orthorhombic ordered AlP₀.₂₅As₀.₇₅ (space group Amm2) was studied in DFT (PBEsol), where its mean atomic volume equals 22.2 Å3/atom.
hexagonal RbAu₅ (space group P6/mmm) was studied in PET-OMAD-S (machine-learned potential), where its mean atomic volume equals 21.2 Å3/atom. As measured, RbAu5 (P6/mmm) has a volume of 21.29 Å³/atom (diffraction).